Computed values

[HSE06] Cd2Zn2Hg2S5Te [#1]: volume = 25 Å³/atom
[HISS] Ti3GaC [#63]: volume = 14 Å³/atom
[HSE06] K2Na2ThO4 [#12]: volume = 19 Å³/atom
[PBEsol] La3Cu4Al4 [I-43m]: volume = 20 Å³/atom
[PBEsol] La3CSb [#221]: volume = 27 Å³/atom
[SevenNet-0 (machine-learned potential)] Co3SiGe3 [#8]: volume = 14 Å³/atom
[LDA] 1T-TiTe2: volume = 25 Å³/atom [measured: volume 26.76 Å³/atom (diffraction)]
[r²SCAN] Ge3SnSiC3 [#8]: volume = 15 Å³/atom
[r²SCAN] Zn3Cd3S4Se2 [#1]: volume = 23 Å³/atom
[PET-OMat-S (machine-learned potential)] Ti3Pt2NiSi3 [#156]: volume = 16 Å³/atom
[r²SCAN] Ti3Ir2NiGa3 [#189]: volume = 15 Å³/atom
[SevenNet-l3i5+D3(BJ) (machine-learned potential)] YInGa2Al2N6 [#5]: volume = 13 Å³/atom
[optB88-vdW] Al2SbP [#115]: volume = 26 Å³/atom
[PBEsol] LuAu4 [#87]: volume = 18 Å³/atom
[r²SCAN+D3(BJ)+SOC] HfTa2C2 [#71]: volume = 14 Å³/atom
[PET-OMat-S (machine-learned potential)] Sc2Co3Sn2 [#8]: volume = 17 Å³/atom
[rSCAN] In2Al2PSb3 [#35]: volume = 30 Å³/atom
[MACE-MPA-0 (machine-learned potential)] Cr4InAlC2 [#187]: volume = 12 Å³/atom
[r²SCAN] BaSrCaTcO6 [#82]: volume = 14 Å³/atom
[r²SCAN] Cu2GaBSe4 [#40]: volume = 19 Å³/atom
[MACE-MPA-0 (machine-learned potential)] SrCuMnTe3 [#11]: volume = 28 Å³/atom
[PBEsol] Sr3SSe2 [#71]: volume = 29 Å³/atom
[r²SCAN] ZrWN2 [#174]: volume = 12 Å³/atom
[PBEsol] MgZr6Sn [P-6m2]: volume = 22 Å³/atom
[PBEsol] MgCdZn2O4 [#119]: volume = 11 Å³/atom
[PET-OMat-S (machine-learned potential)] Cu3AgZn2Zr2Se8 [#5]: volume = 24 Å³/atom
[PET-MAD-S 1.6 (machine-learned potential)] Cu2SnTe3 [#8]: volume = 29 Å³/atom
[r²SCAN] ZnTe [#59]: volume = 31 Å³/atom [measured: ZnTe (F-43m): volume 28.22 Å³/atom (diffraction)]
[SevenNet-0 (machine-learned potential)] Ca3HfSn2N6 [#12]: volume = 13 Å³/atom
[PET-OMat-S (machine-learned potential)] NpAsTe [P4/nmm]: volume = 25 Å³/atom
[vdW-DF-cx] Ti2Sn3S4Se6 [#8]: volume = 24 Å³/atom
[PET-OMat-S (machine-learned potential)] Ca4CuNi3Si8 [#12]: volume = 18 Å³/atom